Computed values

crystal; space group; method; remark; volume [Å³ per atom]; expt.
Ru2Ge3; P-4c2; vdW-DF-cx; -; 15.1; volume 14.76 Å³/atom (diffraction)
B2 LuIr; Pm-3m, cubic; PBE; -; 19.0; volume 18.50 Å³/atom (diffraction)
TiBr2; P-3m1; LDA; -; 21.5; -
orthorhombic MoO3; -; RPBE; it relaxed far from the starting structure; 16.8; volume 12.69 Å³/atom (diffraction)
TiOCl; Pmmn, orthorhombic; MS2; -; 18.1; volume 17.14 Å³/atom (diffraction)
spinel MnFe2O4; Fd-3m; r2SCAN; -; 10.8; volume 10.96 Å³/atom (diffraction)
Pb7Bi4Se13; C2/m; r2SCAN-L; -; 30.1; volume 28.43 Å³/atom (100 K, diffraction)
m-LaNbO4; -; PBE; -; 14.4; volume 13.85 Å³/atom (diffraction)
ScPd; Pm-3m, cubic; r2SCAN+rVV10; -; 17.7; volume 17.69 Å³/atom (diffraction)
Y2Mo4O15; P21/c; SCAN; -; 15.8; volume 15.79 Å³/atom (293 K, diffraction)
rocksalt KCl; Fm-3m, cubic; r2SCAN+D3; -; 30.4; volume 30.94 Å³/atom (diffraction)
La5Ge3; P63/mcm, hexagonal; r2SCAN+D4; -; 30.4; -
zincblende CdS; -; r2SCAN+rVV10; -; 25.0; volume 24.81 Å³/atom (diffraction)
NbI5; P-1, triclinic; rev-vdW-DF2; -; 37.9; volume 37.95 Å³/atom (diffraction)
C14 Laves phase NbFe2; P63/mmc, hexagonal; revPBE; -; 13.4; -
CrB-type PrNi; -; optB86b-vdW; -; 21.8; volume 22.06 Å³/atom (diffraction)